[r²SCAN] CaFeCoB6(121) surface (Imm2): surface energy = 1.9 J/m2
[r²SCAN+U] Ni2O3 (C2/m), temperature: 300 (remark: without scattering by spins): lattice thermal conductivity in its best direction at 300 K by the Boltzmann equation in r2SCAN+U = 43.64 W/(m K), mean lattice thermal conductivity with one isotope of each element at 300 K by the Boltzmann equation in r2SCAN+U = 25.82 W/(m K), lattice thermal conductivity along a at 300 K by the Boltzmann equation in r2SCAN+U = 15.51 W/(m K), lattice thermal conductivity along b at 300 K by the Boltzmann equation in r2SCAN+U = 43.64 W/(m K), lattice thermal conductivity along c at 300 K by the Boltzmann equation in r2SCAN+U = 11.62 W/(m K)
[r²SCAN] ScZr2 (P63/mmc): density = 5.31 g/cm³, energy above competing phases = 67 meV/atom, cohesive energy = 5.08 eV/atom, states at Fermi level = 1.37 per eV per atom
[r²SCAN] TiO2(012) surface (Pbcn): surface energy = 1.1 J/m2; vs expt.: TiO2 (rutile, P42/mnm): mean surface energy = 2.2 J/m² (calorimetry)
[r²SCAN] V2ReMn (P4/mmm): net moment = 0.1 μB/atom
[r²SCAN] Sr2HfO4 (Pbca): bulk modulus = 130 GPa
[anisotropic Eliashberg theory in r²SCAN] ScZrC2 (R-3m), spin-orbit: if heavy: superconducting temperature by anisotropic Eliashberg theory in r2SCAN, with any correction for spin-orbit coupling = 2.8 K
[r²SCAN] Cu4MgNiGa2S8 (I-4m2), wavelength: 555, thickness: 200: redness a* = 7, yellowness b* = -13, chroma C* = 15, share of sunlight that a flat surface absorbs = 66 %, transmittance of daylight through a film 200 nm thick = 17 %, width of the hyperbolic range of photon energy = 0.00 eV
[r²SCAN+U] LiMnCrO4 (P4122): calculated band gap = 2.1 eV
[r²SCAN+rVV10] Hg4As6O11 (C2/c): density = 5.91 g/cm³, energy above competing phases = 68 meV/atom, cohesive energy = 3.51 eV/atom
[r²SCAN] Hf2TaAl (Cmcm): shear modulus = 51 GPa, Young's modulus = 136 GPa
[r²SCAN] NbTc4Si3 (I4/mcm): net moment = 0.0 μB/atom
[r²SCAN+rVV10] CsYMnSe3 (Cmcm): largest atomic moment = 4.14 μB, magnetisation = 0.00 T, lead of parallel spins over the best other order = -67 meV per magnetic atom
[r²SCAN] HfAl2Ge (I4/mmm): phonon-limited resistivity at 300 K = 20 μΩ cm
[r²SCAN+rVV10] Rb2Sn2S3 (I213): energy of formation = -0.9 eV/atom
[r²SCAN] CsPdTe (Pnma): bulk modulus = 20 GPa
[PBEsol, with the gap widened to HSE06's] Mg3CdTe4 (P-43m): electronic permittivity with the gap widened to HSE06's = 5.4, static permittivity with the gap widened to HSE06's = 7.9
[r²SCAN] wurtzite GaAs (P63mc): volume = 23 Å³/atom; vs expt.: GaAs (F-43m): volume = 22.59 Å³/atom (diffraction)
[r²SCAN] Na4Li8Sn3Sb (Pm-3m): volume = 20 Å³/atom
[r²SCAN+rVV10] IrTe3 (Pnnm): bulk modulus = 77 GPa
[HSE] HgZn2SbI3 (Pmm2): calculated least direct gap = 1.30 eV
[r²SCAN+rVV10] Nd14Bi6O15 (Immm): density = 7.74 g/cm³, energy above competing phases = 52 meV/atom, states at Fermi level = 0.13 per eV per atom
[r²SCAN] MgZnCl4 (I41cd), (112) surface: surface energy = 0.1 J/m2
[r²SCAN] KCo2S2 (I4/mmm): energy of formation = -0.7 eV/atom
[a fit to the RPA's screening (on r²SCAN's bands)] In2Se2S (P61): inverse range of the screening = 1.18 Å⁻¹
[AMSET without the carriers' screening of phonons (r²SCAN's bands fitted to HSE06's, with spin-orbit coupling)] PbGe2Te3 (P3m1), temperature: 900, bands: hse06, carriers: electrons, doping: 19: share of polar phonons in the pure crystal's scattering of electrons at 900 K = 75 %, rate at which polar phonons scatter electrons in the pure crystal at 900 K = 81.1 per ps, conductivity with 10¹⁹ electrons per cm³ at 900 K by AMSET = 125 S/cm, Seebeck coefficient with 10¹⁹ electrons per cm³ at 900 K by AMSET = -358 μV/K
[r²SCAN+rVV10] ZnSb2 (P43212): bulk modulus = 45 GPa
[r²SCAN+rVV10] Lu2SeS2 (Immm): bulk modulus = 59 GPa
[HSE] Cu2MgTiS4 (P-42m): calculated band gap = 2.5 eV
[r²SCAN] Co2AlSi2 (P3m1), (10-11) surface, no spin: surface energy = 1.9 J/m2
[r²SCAN+U] Ca2Cu3O5 (Cmmm): density = 4.94 g/cm³, energy above competing phases = 29 meV/atom
[GGA-PBEsol] Ti4SnC3(10-10) surface (P63/mmc): work function = 4.0 eV